Computed values

cubic SrTiO3 (Pm-3m)
functional: GW (G₀W₀@PBE)
computed electronic band gap: 3.19 eV
experiment: band gap = 3.2 eV (bulk)

GeO2 (Pccn), +1.5% biaxial strain in the (001) plane
functional: DFT-PBEsol
strain energy per atom: 2.372 meV per atom
average in-plane stress (σxx + σyy)/2 (tensile > 0): 1.679 GPa

Mn1 Zn3 (P-6m2)
functional: DFT-PBEsol
remark: not the ground state
volume: 13.0 Å^3/atom
experiment: Mn1 Zn3 (Pm-3m): volume = 14.38 Å³/atom (diffraction)

stannite-type Cu₂FeSnSe₄, ε_[110] = -1.5%, uniaxial
functional: DFT-PBEsol
net magnetic moment μ: 0.45 μB/atom